violarite (FeNi2S4) (Fd-3m): theory against experiment

Lattice constant a: calculated: DFT (PBEsol) 9.244 Å | experiment: 9.464 Å (cubic); 9.51 Å (violarite)
Volume: calculated: CHGNet 0.3.0 (machine-learned potential) 14.73 Å³/atom; optB86b-vdW 14.55 Å³/atom; MACE-MPA-0 (machine-learned potential) 14.7 Å³/atom; DFT (PBEsol) 14.11 Å³/atom; DFT-LDA 13.74 Å³/atom; DFT (PBE) 14.89 Å³/atom; PET-MAD-S 1.6 (machine-learned potential) 14.47 Å³/atom; SevenNet-l3i5 (machine-learned potential) 14.72 Å³/atom | experiment: 15.14 Å³/atom (diffraction)
Density: calculated: DFT (PBEsol) 5.07 g/cm³ | experiment: 4.79 g/cm³ (violarite, calculated from cell constant and ideal composition, X-ray cell); 4.723 g/cm³ (spinel, from unit cell); 4.725 g/cm³ (violarite, spinel type, 298 K, X-ray diffraction)